First-principles data

DFT-r2SCAN gives Ca4Ga6O12S in I-43m, cubic a formation enthalpy of -2.44 eV atom⁻¹. DFT-HSE06 gives C3LuN6Sc in R3, rhombohedral a computed minimum direct band gap of 4.596 eV and a median optical transition energy of 8.234 eV. DFT-r2SCAN predicts that the barium cobalt fluoride Ba2CoF6 in I4/mmm, tetragonal has a DOS within ~0.2 eV of EF of 0.487 states/eV per atom, a DOS spin polarization near EF of -100 % and a largest on-site spin moment of 2.740 Bohr magnetons. PBEsol+D3(BJ) predicts that the magnesium cadmium mercury selenide MgCdHgSe3 in C222_1, orthorhombic (remark: doubtful: this method may have relaxed the cell to another structure than the given one) has an average volume per atom of 26.5 A^3/atom. SevenNet-0 (machine-learned potential) gives Ca2LaAg2Ga7 in R-3m an average volume per atom of 20.5 A^3/atom. DFT-HSE06 gives the cerium gold silicide CeAu2Si2 in I4/mmm, tetragonal a DOS within ~0.2 eV of EF of 0.786 states/eV per atom, a DOS spin polarization near EF of 73.33 % and a largest on-site spin moment of 0.946 Bohr magnetons. Measurements on CeAu2Si2 (I4/mmm) find an ordered moment of 1.29 μB (for Ce, neutron diffraction). DFT-r2SCAN predicts that the chromium boride Cr5B3 in I4/mcm, tetragonal ((001) in-plane biaxial strain of +1.5%) has a strain perpendicular to the (001) plane of -0.905 %. DFT-HSE06 gives the rhodium bismuth selenide RhBiSe in P2_13, cubic a computed energy gap of 0.74 eV. rMS-RPBEl predicts that Mn2Pt10AsP in I4/mmm (spins ferromagnetic) has a net magnetization of 0.66 μB per atom. r2SCAN+SOC gives C3Nb4P in R-3m, rhombohedral an average volume per atom of 12.5 A^3/atom. HSEsol+SOC gives C2H6Hg2O6S2 in C2/c, monoclinic a conduction-band effective mass of 0.64 m₀. DFT-r2SCAN gives Hf6CrSn2 in P-62m (+3.6% biaxial strain in the (10-10) plane, other dimensions held) a reflectivity at 589 nm of 49.33 %, a n(589 nm) of 3.573, an extinction coefficient at 589 nm of 2.701, a n(193 nm) of 1.717 and an extinction coefficient at 193 nm of 2.251. PET-OMAD-S (machine-learned potential) gives In2B2N3As in R3m (remark: without LO-TO splitting) a highest Γ-point phonon frequency of 1173 1/cm. DFT-HSE06 predicts that the indium gallium sulfide InGaS3 in P6_1, hexagonal has a computed minimum direct band gap of 3.265 eV. In experiments on it, the band gap is 2.73 eV (imaging spectroscopic ellipsometry). DFT-r2SCAN predicts that ordered HfCo2Mg0.5Zn0.5 in Amm2, orthorhombic has a DOS within ~0.2 eV of EF of 0.328 states/eV per atom. PBE+U gives the vanadium indium oxide V2In3O9 in P2_1, monoclinic a largest on-site spin moment of 1.030 Bohr magnetons.